DFT results

Q: What does MACE-MPA-0 (machine-learned potential) give for the strontium lanthanum tantalum oxide Sr2LaTaO6 in R-3 (on the lattice of Ba2LaTaO6)?
A: The shear modulus (VRH average) is 48.77 GPa, the Hill Young's modulus EH is 123.7 GPa, the second-order elastic constant C11 is 170.4 GPa, the second-order elastic constant C12 is 70.55 GPa, the second-order elastic constant C13 is 42.70 GPa and the second-order elastic constant C33 is 154.2 GPa.

Q: What does EAM (force field) give for NiAg3Cu4 intermetallic in Pmm2?
A: The shear modulus (VRH average) is 25.59 GPa, the Hill Young's modulus EH is 71.44 GPa, the Poisson's ratio (Hill) is 0.396, the vL (polycrystal) is 3.987 km s⁻¹, the shear sound speed (polycrystalline) is 1.656 km s⁻¹ and the Debye temperature (elastic) is 230.6 K.

Q: What does MACE-MPA-0 (machine-learned potential) give for WIr2 intermetallic in C2/m?
A: The shear modulus (VRH average) is 163.3 GPa, the Hill Young's modulus EH is 425.7 GPa, the Poisson's ratio (Hill) is 0.303, the vL (polycrystal) is 5.225 km s⁻¹, the shear sound speed (polycrystalline) is 2.777 km s⁻¹ and the Debye temperature (elastic) is 375.9 K.

Q: What does MACE-MPA-0+D3(BJ) (machine-learned potential) give for ordered Ti0.25Zr0.75S1.5Se0.5 in R-3m?
A: The shear modulus (VRH average) is 26.38 GPa, the Hill Young's modulus EH is 66.60 GPa, the second-order elastic constant C11 is 80.04 GPa, the second-order elastic constant C12 is 26.61 GPa, the second-order elastic constant C13 is 27.27 GPa and the second-order elastic constant C33 is 100.1 GPa.

Q: What does GFN1-xTB (tight binding) give for ordered In0.375Ga0.5Al0.125N in Pm?
A: The shear modulus (VRH average) is 39.62 GPa, the Hill Young's modulus EH is 103.5 GPa, the Poisson's ratio (Hill) is 0.306, the Vickers hardness HV from an empirical formula is 5.982 GPa, the vL (polycrystal) is 5.071 km s⁻¹ and the shear sound speed (polycrystalline) is 2.679 km s⁻¹.

Experimentally, CdS (P63mc) has a Young's modulus of 42 GPa. Experimentally, CdS (hexagonal, P63mc) has a shear modulus of 15 GPa (polycrystal, 293 K).
Q: What does DFT-r2SCAN give for the cadmium sulfide CdS in R3m?
A: The shear modulus (VRH average) is 16.96 GPa, the Hill Young's modulus EH is 46.52 GPa, the second-order elastic constant C11 is 85.10 GPa, the second-order elastic constant C12 is 51.79 GPa and the second-order elastic constant C13 is 44.18 GPa.

Q: What does PET-MAD-S 1.6 (machine-learned potential) give for ordered MgP0.5As1.5 in Cmc21?
A: The shear modulus (VRH average) is 22.53 GPa, the Hill Young's modulus EH is 59.40 GPa, the Poisson's ratio (Hill) is 0.318, the vL (polycrystal) is 4.931 km s⁻¹, the shear sound speed (polycrystalline) is 2.546 km s⁻¹ and the Debye temperature (elastic) is 293.2 K.

Task: estimate the SOGGA result for the cobalt gallium carbide Co3GaC in Pm-3m.
Answer: shear modulus (VRH average) 122.0 GPa, Hill Young's modulus EH 317.1 GPa, second-order elastic constant C11 507.2 GPa, second-order elastic constant C12 142.3 GPa, second-order elastic constant C44 92.66 GPa and Poisson's ratio (Hill) 0.300

Q: What does DFT-PBEsol give for the barium scandium silver telluride BaScAgTe3 in Cmcm?
A: The shear modulus (VRH average) is 22.74 GPa, the Hill Young's modulus EH is 57.93 GPa, the Poisson's ratio (Hill) is 0.274, the vL (polycrystal) is 3.389 km s⁻¹ and the shear sound speed (polycrystalline) is 1.891 km s⁻¹.

Q: What does MACE-MPA-0 (machine-learned potential) give for ordered MgCo5As1.5P0.5 in C2?
A: The shear modulus (VRH average) is 45.48 GPa, the Hill Young's modulus EH is 122.2 GPa, the Poisson's ratio (Hill) is 0.344, the vL (polycrystal) is 5.144 km s⁻¹, the shear sound speed (polycrystalline) is 2.509 km s⁻¹ and the Debye temperature (elastic) is 358.4 K.

Q: What does PET-OMat-S (machine-learned potential) give for the copper silicide Cu4Si in I4/m?
A: The shear modulus (VRH average) is 40.89 GPa, the Hill Young's modulus EH is 111.7 GPa, the second-order elastic constant C11 is 188.6 GPa, the second-order elastic constant C12 is 113.7 GPa, the second-order elastic constant C13 is 121.3 GPa and the second-order elastic constant C33 is 165.2 GPa.

Task: estimate the PET-OMat-S (machine-learned potential) result for the rubidium copper hafnium telluride Rb2Cu2HfTe4 in C2/m.
Answer: shear modulus (VRH average) 15.20 GPa, Hill Young's modulus EH 38.73 GPa, Poisson's ratio (Hill) 0.274, vL (polycrystal) 2.848 km s⁻¹, shear sound speed (polycrystalline) 1.589 km s⁻¹ and Debye temperature (elastic) 169.1 K

Q: What does EAM (force field) give for Ag2Cu5 intermetallic in R-3m?
A: The shear modulus (VRH average) is 48.18 GPa, the Hill Young's modulus EH is 130.0 GPa, the total energy with respect to the I4/mmm structure is 35.39 meV/atom, the Poisson's ratio (Hill) is 0.349, the vL (polycrystal) is 4.720 km s⁻¹ and the shear sound speed (polycrystalline) is 2.270 km s⁻¹.

Q: What does PET-OMat-S (machine-learned potential) give for Nb3W intermetallic in Immm?
A: The shear modulus (VRH average) is 29.61 GPa, the Hill Young's modulus EH is 84.54 GPa, the Poisson's ratio (Hill) is 0.427, the vL (polycrystal) is 4.636 km s⁻¹, the shear sound speed (polycrystalline) is 1.651 km s⁻¹ and the Debye temperature (elastic) is 214.4 K.

Q: What does PET-OMat-S (machine-learned potential) give for Ni5In2Bi intermetallic in I4/mmm?
A: The shear modulus (VRH average) is 31.42 GPa, the Hill Young's modulus EH is 86.85 GPa, the second-order elastic constant C11 is 135.1 GPa, the second-order elastic constant C12 is 118.9 GPa, the second-order elastic constant C13 is 112.4 GPa and the second-order elastic constant C33 is 150.5 GPa.

Q: What does PET-OMAD-S (machine-learned potential) give for WMoRuIr5 intermetallic in Pmm2?
A: The shear modulus (VRH average) is 215.5 GPa, the Hill Young's modulus EH is 533.4 GPa, the Poisson's ratio (Hill) is 0.237, the vL (polycrystal) is 5.648 km s⁻¹, the shear sound speed (polycrystalline) is 3.314 km s⁻¹ and the Debye temperature (elastic) is 451.7 K.

Q: What does EAM (force field) give for Ti2Ag3 intermetallic in Cmcm?
A: The shear modulus (VRH average) is 32.32 GPa, the Hill Young's modulus EH is 88.48 GPa, the Poisson's ratio (Hill) is 0.369, the vL (polycrystal) is 4.432 km s⁻¹, the shear sound speed (polycrystalline) is 2.022 km s⁻¹ and the Debye temperature (elastic) is 260.8 K.

Q: What does PET-OMat-S (machine-learned potential) give for the lead cadmium tin selenide Pb5CdSn2Se8 in Cm?
A: The shear modulus (VRH average) is 18.74 GPa, the Hill Young's modulus EH is 49.36 GPa, the Poisson's ratio (Hill) is 0.317, the vL (polycrystal) is 3.096 km s⁻¹, the shear sound speed (polycrystalline) is 1.603 km s⁻¹ and the Debye temperature (elastic) is 174.5 K.

Q: What does PET-MAD-S 1.6 (machine-learned potential) give for Hf2MoSiC4 in P3m1 (P3m1 order with 30% unlike pairs)?
A: The shear modulus (VRH average) is 70.77 GPa, the Hill Young's modulus EH is 186.4 GPa, the second-order elastic constant C11 is 266.9 GPa, the second-order elastic constant C12 is 108.8 GPa, the second-order elastic constant C13 is 117.8 GPa and the second-order elastic constant C33 is 313.0 GPa.

Q: What does PET-OMat-S (machine-learned potential) give for TiV4Cr intermetallic in F-43m?
A: The shear modulus (VRH average) is 37.99 GPa, the Hill Young's modulus EH is 105.6 GPa, the second-order elastic constant C11 is 203.7 GPa, the second-order elastic constant C12 is 136.3 GPa, the second-order elastic constant C44 is 41.16 GPa and the Poisson's ratio (Hill) is 0.389.

Q: What does DFT-r2SCAN give for the lanthanum cobalt gold carbide La2CoAuC in P4/mmm?
A: The shear modulus (VRH average) is 40.63 GPa, the Hill Young's modulus EH is 107.4 GPa, the second-order elastic constant C11 is 174.4 GPa, the second-order elastic constant C12 is 58.18 GPa, the second-order elastic constant C13 is 44.11 GPa and the second-order elastic constant C33 is 277.2 GPa.

Task: estimate the PET-MAD-S 1.6 (machine-learned potential) result for the rubidium mercury titanium sulfide Rb2Hg3Ti2S8 in P-1.
Answer: shear modulus (VRH average) 5.55 GPa, Hill Young's modulus EH 14.99 GPa, Poisson's ratio (Hill) 0.350, vL (polycrystal) 2.328 km s⁻¹, shear sound speed (polycrystalline) 1.119 km s⁻¹ and Debye temperature (elastic) 123.2 K

Task: estimate the MACE-MPA-0 (machine-learned potential) result for the barium nickel silicide BaNi2Si in Pmmn.
Answer: shear modulus (VRH average) 21.98 GPa, Hill Young's modulus EH 59.20 GPa, Poisson's ratio (Hill) 0.347, vL (polycrystal) 4.036 km s⁻¹, shear sound speed (polycrystalline) 1.954 km s⁻¹ and Debye temperature (elastic) 239.3 K

In the lab, CO2 (Pa-3) shows a Poisson's ratio of 0.26 (80 K). In the lab, CO2 (solid, Pa-3) shows a Young's modulus of 13.12 GPa (80 K).
Q: What does r2SCAN+rVV10 give for CO2 in P42/mnm (started as P42/mnm)?
A: The shear modulus (VRH average) is 5.38 GPa, the Hill Young's modulus EH is 13.88 GPa, the total energy with respect to the Pbcn structure is -4.79 meV/atom and the Poisson's ratio (Hill) is 0.289.